How well do first-principles methods describe Na2Mn(SO4)2·4H2O (P21/c)?

Volume. Calculations give 10.08 Å³/atom with r²SCAN+U. Measurements give 10.22 Å³/atom (293 K, diffraction).